{"formula": "AlGaIn2P4", "sg": "P-4m2", "xc": "DFT-r2SCAN", "calculated largest eigenvalue gap in the neighborhood of the Fermi level [eV]": 1.753, "calculated E_LUMO − E_HOMO [eV]": 1.753, "experimental value": "Al0.25Ga0.25In0.5P (alloy, F-43m): band gap 2.25 eV (disordered alloy, at direct-indirect crossover composition)"}
{"formula": "Mg2N4SiSn", "sg": "I-4", "xc": "PW91", "calculated largest eigenvalue gap in the neighborhood of the Fermi level [eV]": 2.193, "calculated E_LUMO − E_HOMO [eV]": 2.193}
{"formula": "GeSi5N8", "sg": "Pm", "case": "neutral N vacancy (site 5 of 8), 28-atom cell", "xc": "DFT-HSE06", "calculated largest eigenvalue gap in the neighborhood of the Fermi level [eV]": 2.055, "calculated E_LUMO − E_HOMO [eV]": 0.000}
{"formula": "Mg2ZnO3", "sg": "P-3m1", "xc": "HSE06@PBE", "calculated largest eigenvalue gap in the neighborhood of the Fermi level [eV]": 4.985, "calculated E_LUMO − E_HOMO [eV]": 4.985}
{"formula": "alpha-Si3N4", "sg": "P31c", "xc": "PBE0", "calculated largest eigenvalue gap in the neighborhood of the Fermi level [eV]": 6.857, "calculated E_LUMO − E_HOMO [eV]": 6.857, "experimental value": "optical gap 5.6 eV (powder, diffuse reflectance edge)"}
{"formula": "diamond cubic Si", "sg": "Fd-3m", "case": "neutral Cu interstitial, 32-atom cell", "xc": "DFT-HSE06", "calculated largest eigenvalue gap in the neighborhood of the Fermi level [eV]": 0.653, "calculated E_LUMO − E_HOMO [eV]": 0.000, "experimental value": "undoped Si (Fd-3m): band gap 1.1 eV (bulk)"}
{"formula": "YSc2In2N5", "sg": "C2/m", "case": "neutral In-on-Sc antisite, 30-atom cell", "xc": "DFT-HSE06", "calculated largest eigenvalue gap in the neighborhood of the Fermi level [eV]": 2.958, "calculated E_LUMO − E_HOMO [eV]": 2.958}
{"formula": "GeHfO8Ti2", "sg": "Cmm2", "xc": "revPBE", "calculated largest eigenvalue gap in the neighborhood of the Fermi level [eV]": 1.725, "calculated E_LUMO − E_HOMO [eV]": 1.725}
{"formula": "zinc-blende AlP", "sg": "F-43m", "xc": "DFT-HSE06", "calculated largest eigenvalue gap in the neighborhood of the Fermi level [eV]": 2.414, "calculated E_LUMO − E_HOMO [eV]": 2.414, "experimental value": "band gap 2.5 eV (300 K)"}
{"formula": "CsI6RbSn", "sg": "F-43m", "case": "neutral Rb_Cs center, 36-atom cell", "xc": "DFT (LDA)", "calculated largest eigenvalue gap in the neighborhood of the Fermi level [eV]": 1.853, "calculated E_LUMO − E_HOMO [eV]": 0.000}
{"formula": "ordered CdS0.25Se0.75", "sg": "P3m1", "case": "neutral S_i center, 32-atom cell", "xc": "HSE06@PBE", "calculated largest eigenvalue gap in the neighborhood of the Fermi level [eV]": 1.348, "calculated E_LUMO − E_HOMO [eV]": 1.348}
{"formula": "Ga5PAs4", "sg": "Cm", "case": "Hg substituting for Ga (site 3 of 5), 1 in 15", "xc": "DFT-PBEsol", "calculated largest eigenvalue gap in the neighborhood of the Fermi level [eV]": 0.412, "calculated E_LUMO − E_HOMO [eV]": 0.000, "experimental value": "undoped Ga5PAs4 (alloy, F-43m): band gap 1.62 eV (300 K)"}
{"formula": "cubic GaN", "case": "neutral V_Ga center, 32-atom cell", "xc": "DFT-r2SCAN", "calculated largest eigenvalue gap in the neighborhood of the Fermi level [eV]": 1.198, "calculated E_LUMO − E_HOMO [eV]": 0.638, "experimental value": "undoped GaN (F-43m): band gap 3.28 eV"}
{"formula": "CuGeLa3Se7", "sg": "P63", "xc": "DFT-PBEsol", "calculated largest eigenvalue gap in the neighborhood of the Fermi level [eV]": 1.144, "calculated E_LUMO − E_HOMO [eV]": 1.144, "experimental value": "band gap 2.0 eV (hexagonal, approximate value)"}
{"formula": "GaAlAs2", "sg": "P3m1", "xc": "AM05", "calculated largest eigenvalue gap in the neighborhood of the Fermi level [eV]": 0.826, "calculated E_LUMO − E_HOMO [eV]": 0.826}
{"formula": "Ruddlesden–Popper O7Sr3Ti2", "sg": "I4/mmm", "case": "N_O center (site 3 of 3), 14.3% N", "xc": "DFT-PBE", "calculated largest eigenvalue gap in the neighborhood of the Fermi level [eV]": 0.875, "calculated E_LUMO − E_HOMO [eV]": 0.000, "experimental value": "undoped O7Sr3Ti2 (I4/mmm): band gap 3.44 eV (powder, 295 K, diffuse reflectance)"}